DFT results

HSE06 predicts that LaLuO₂F₂ (space group #13) has a total magnetic moment per atom of 0.00 μB/atom.
HSE06 gives KOs(PO₄)₂ (space group #12) a theoretical min. direct gap of 2.46 eV and a density ρ of 4.00 g/cm³.
r2SCAN gives Zr₄TcB₂As (space group #127) a formation energy from the elements of -0.79 eV per atom.
r2SCAN predicts that BiOBr (space group #62) has a mean atomic volume of 22.4 Å³/atom. In the lab, BiOBr (P4/nmm) shows a volume of 20.64 Å³/atom (diffraction).
r2SCAN+D4 predicts that YCl₃ (space group #12) has a total magnetic moment per atom of 0.00 μB/atom.
HSEsol gives CaAl2Si2-type BaMg₂As₂ a theoretical min. direct gap of 2.21 eV, a density ρ of 4.23 g/cm³ and an energy above the convex hull of competing phases of -126 meV atom⁻¹.
r2SCAN gives CsPdPb₄ (space group #140) a total magnetic moment per atom of 0.00 μB/atom.
r2SCAN+rVV10 predicts that NbI (space group #176) has a mean atomic volume of 31.4 Å³/atom.
r2SCAN predicts that K₃Ni₆Ge₂P₄ (space group #8) has a formation energy from the elements of -0.48 eV per atom.
r2SCAN+rVV10 predicts that TiPO₃F₃ (space group #2) (NSP calculation) has a mean atomic volume of 13.3 Å³/atom.
G0W0 with spin-orbit coupling predicts that LiBaVO4 (space group Cc) has a theoretical E_gap of 6.60 eV.
PBEsol predicts that LaAgAs₂ (space group #129) has a density ρ of 7.58 g/cm³ and a D(EF) of 0.23 per eV per atom.
r2SCAN gives Fe₂(NH₃)₂O₃ (space group #155) a total magnetic moment per atom of 0.00 μB/atom.
r2SCAN predicts that HfNF (space group #194) has a theoretical min. direct gap of 0.41 eV.
r2SCAN gives Cs3NiO3 (space group Cmcm) a formation energy from the elements of -1.28 eV per atom.
r2SCAN+rVV10 gives AgInSnSe4 (space group Imma) a mean atomic volume of 25.7 Å³/atom.
r2SCAN+rVV10 predicts that Si₃Br₇ (space group #148) has a mean atomic volume of 29.9 Å³/atom.
HSE06 gives K7Ba4Bi5 (space group I-4) a theoretical E_gap of 1.10 eV.
r2SCAN gives LiCd₂ (space group #139) a mean atomic volume of 18.9 Å³/atom.
r2SCAN gives SiBPO6 (space group P212121) a density ρ of 2.63 g/cm³, an energy above the convex hull of competing phases of 31 meV atom⁻¹ and a cohesive energy of the solid of 6.11 eV per atom.
r2SCAN gives Ba₂CrOsO₆ (space group #186) a formation energy from the elements of -2.41 eV per atom.
DD-r2SCANH with spin-orbit coupling gives Cs₂PbCu₄S₄ (space group #12) a theoretical E_gap of 1.53 eV.
PBE predicts that NH4Cl (space group P4/nmm) has a theoretical E_gap of 5.04 eV.
r2SCAN+D4 gives SiH₃Cl (space group #36) a mean atomic volume of 16.1 Å³/atom.
r2SCAN+D4 gives Al2O3 (space group Fdd2) a formation energy from the elements of -3.04 eV per atom. As measured, Al2O3 (corundum, R-3c) has a formation enthalpy of -1675 kJ/mol (298 K).
PBE gives La₅B₂N₆ (space group #12) a mean atomic volume of 15.7 Å³/atom. Measurements on it find a volume of 15.60 Å³/atom (diffraction).
r2SCAN gives inverse Heusler Fe₂CoGa a total magnetic moment per atom of 1.60 μB/atom. In the lab, Fe2CoGa (L2_1, Fm-3m) shows a saturation moment per atom of 1.27 μB.
r2SCAN predicts that Cs2InAlH6 (space group Cmcm) has a density ρ of 2.98 g/cm³, an energy above the convex hull of competing phases of 27 meV atom⁻¹ and a cohesive energy of the solid of 2.40 eV per atom.
mBJ predicts that ordered CsGe₀.₅Si₀.₅ (space group #15) has a theoretical Eg^dir − Eg (mBJ) of 0.02 eV.
r2SCAN predicts that ScMn₆GaSn₅ (space group #183) has a theoretical E_gap of 0.00 eV.
r2SCAN+U predicts that MnF (space group #166) has a total magnetic moment per atom of 0.00 μB/atom.
r2SCAN predicts that YSiTe (space group #62) has a compression modulus of 56 GPa.